First-principles data

crystal; symmetry; case; method; mean atomic volume [Å³ per atom]; measured
tetragonal Ruddlesden-Popper Hf2Sr3O7; -; under an applied pressure of 3 GPa; r2SCAN meta-GGA; 14.3; -
rhombohedral bismuth(III) telluride; R-3m; -; GFN1-xTB (tight binding); 30.2; volume 33.87 Å³/atom (diffraction)